{"formula": "Sc4Se5", "sg": "C2/m", "xc": "r2SCAN+rVV10", "formation energy per atom [eV atom⁻¹]": -1.96}
{"formula": "LiAlMo4O8", "sg": "#216", "xc": "r2SCAN+U", "mass density [g/cc]": 5.62, "E_compound − E_competing phases [meV atom⁻¹]": 45}
{"formula": "(110)-oriented Co2CuGa4 surface", "sg": "#123", "xc": "DFT (r2SCAN)", "E_vac − EF [eV]": 4.35}
{"formula": "PdZrO3", "sg": "#2", "xc": "DFT (r2SCAN)", "mass density [g/cc]": 6.71, "cohesive energy per atom [eV atom⁻¹]": 6.08, "density of states at the Fermi level [per eV per atom]": 0.098}
{"formula": "Fe2AlC", "sg": "#166", "xc": "DFT (PBEsol)", "magnetic moment [Bohr magnetons per atom]": 0.00}
{"formula": "Li3Ca2SbO6", "sg": "#12", "xc": "DFT (r2SCAN)", "volume per atom [Å3/atom]": 11.6}
{"formula": "ScCrO2", "sg": "#13", "xc": "DFT (r2SCAN)", "mass density [g/cc]": 4.07, "E_compound − E_competing phases [meV atom⁻¹]": 189, "cohesive energy per atom [eV atom⁻¹]": 6.03}
{"formula": "Ba2Sr2BiSbTe", "sg": "#19", "xc": "hybrid DFT (HSE06)", "theoretical electronic band gap [eV]": 1.74}
{"formula": "Cu3InAlBi3", "sg": "#1", "xc": "r2SCAN+rVV10", "mass density [g/cc]": 9.06, "E_compound − E_competing phases [meV atom⁻¹]": 43, "cohesive energy per atom [eV atom⁻¹]": 3.37, "density of states at the Fermi level [per eV per atom]": 0.29}
{"formula": "BaMnO2", "sg": "Imma", "xc": "DFT (r2SCAN)", "formation energy per atom [eV atom⁻¹]": -2.34}
{"formula": "GaPO4", "sg": "C2221", "expt.": "volume 13.89 Å³/atom (diffraction)", "xc": "DFT (r2SCAN)", "volume per atom [Å3/atom]": 14.0}
{"formula": "TiMn2", "sg": "R-3m", "xc": "DFT (r2SCAN)", "mass density [g/cc]": 6.32, "E_compound − E_competing phases [meV atom⁻¹]": 30, "cohesive energy per atom [eV atom⁻¹]": 3.82, "density of states at the Fermi level [per eV per atom]": 0.64}
{"formula": "LiTaO2", "sg": "#160", "xc": "DFT (r2SCAN)", "mass density [g/cc]": 8.96, "cohesive energy per atom [eV atom⁻¹]": 6.33}
{"formula": "V5MnNi2", "sg": "#115", "xc": "DFT (r2SCAN)", "shear modulus G [GPa]": 106, "E-modulus [GPa]": 267}
{"formula": "BaRu2O5", "sg": "#164", "xc": "DFT (r2SCAN)", "volume per atom [Å3/atom]": 12.7}
{"formula": "Hg3(BH4)2Te2", "sg": "#199", "xc": "r2SCAN+rVV10", "remark": "with spin-orbit coupling", "E_compound − E_competing phases [meV atom⁻¹]": 113}